When In7Sn2 (space group P-31m) (+1.6% biaxial strain in the (11-20) plane) is calculated with HSE06 hybrid DFT (remark: without LO-TO splitting), the top optical phonon is 93 cm-1.

When Ti5Ni3 (space group P4/mmm, No. 123) is calculated with PET-OMat-S (machine-learned potential) (remark: without LO-TO splitting), the top optical phonon is 291 cm-1.

When CaAgZnSi2 (space group I-4m2, No. 119) (+3% biaxial strain in the (001) plane, other dimensions held) is calculated with r2SCAN meta-GGA (remark: without LO-TO splitting), the top optical phonon is 434 cm-1.

We ran GFN1-xTB (tight binding) on Nb7Au (space group P4/mmm, No. 123) (remark: without LO-TO splitting) and found that its top optical phonon is 195 cm-1.

When In3GaTeS3 (space group Pm, No. 6) is calculated with PET-MAD-S 1.6 (machine-learned potential) (remark: without LO-TO splitting), the top optical phonon is 335 cm-1.

We ran CHGNet 0.3.0 (machine-learned potential) on WAs2 (space group C2/m) (+0.5% biaxial strain in the (001) plane) (remark: without LO-TO splitting) and found that its top optical phonon is 192 cm-1.

When chalcopyrite-type CuPN2 (+1.6% uniaxial strain along [001]) is calculated with GGA-PBEsol (remark: without LO-TO splitting), the top optical phonon is 969 cm-1.

We ran PET-OMat-S (machine-learned potential) on SrSnSeO6 (space group P312, No. 149) (on the lattice of SrSnTeO6) (remark: without LO-TO splitting) and found that its top optical phonon is 609 cm-1.

When W3Cr (space group Cmmm, No. 65) is calculated with GGA-PBEsol (remark: without LO-TO splitting), the top optical phonon is 295 cm-1.

When MgBeGe2P4 (space group I-4, No. 82) (+1% biaxial strain in the (110) plane) is calculated with r2SCAN meta-GGA (remark: without LO-TO splitting), the top optical phonon is 510 cm-1.

We ran r2SCAN meta-GGA on GaInAsBi (space group P3m1, No. 156) (remark: without LO-TO splitting) and found that its top optical phonon is 244 cm-1.

When Zr2TiMoN4 (space group I4/mmm, No. 139) is calculated with SevenNet-0 (machine-learned potential) (remark: without LO-TO splitting), the top optical phonon is 430 cm-1.

We ran GGA-PBEsol on AgHg2ScSe4 (space group I-42m, No. 121) (on the lattice of AgHg2AlSe4) (remark: without LO-TO splitting) and found that its top optical phonon is 286 cm-1.

We ran HSE06 hybrid DFT on 3R-copper indium oxide (remark: without LO-TO splitting) and found that its top optical phonon is 675 cm-1. Experimentally, it has a highest zone-centre phonon of 678 cm⁻¹ (3-layer polytype, powder, Raman).

When Rb4KH5 (space group R-3m) is calculated with PET-OMat-S (machine-learned potential) (remark: without LO-TO splitting), the top optical phonon is 702 cm-1.

We ran GGA-PBEsol on TaNbTi2C3 (space group R3m, No. 160) (remark: without LO-TO splitting) and found that its top optical phonon is 697 cm-1.